{"compound": "cubic Sn₃Bi₂", "space_group": "Pn3̄m", "method": "DFT-PBEsol", "volume per atom [A^3/atom]": 37.4}
{"compound": "hexagonal Sn₃N₄", "space_group": "P6₃/m", "system": "at 20 GPa, starting from the P63/m structure", "method": "DFT-PBEsol", "volume per atom [A^3/atom]": 14.5}
{"compound": "orthorhombic TiSi₂O₆", "space_group": "C222", "system": "C222-ordered, unlike-pair fraction 33%", "method": "MACE-MPA-0 (machine-learned potential)", "volume per atom [A^3/atom]": 15.9}
{"compound": "tetragonal Mn₃FeCo₁₂", "space_group": "P4/mmm", "method": "PET-OMat-S (machine-learned potential)", "volume per atom [A^3/atom]": 10.2}
{"compound": "WC-type TaC", "method": "DFT-PBEsol", "volume per atom [A^3/atom]": 11.3, "lab value": "TaC (Fm-3m): volume = 11.04 Å³/atom (diffraction)"}
{"compound": "trigonal TiO₂", "space_group": "P3₁21", "method": "MACE-MPA-0+D3(BJ) (machine-learned potential)", "volume per atom [A^3/atom]": 18.7, "lab value": "TiO2 (P42/mnm): volume = 10.41 Å³/atom (diffraction)"}
{"compound": "hexagonal Pt₂Si₃", "space_group": "P6₃/mmc", "method": "revPBE", "volume per atom [A^3/atom]": 16.4}
{"compound": "Ba2GdAg5Se6", "space_group": "C2/m", "method": "PBE+U", "volume per atom [A^3/atom]": 26.4}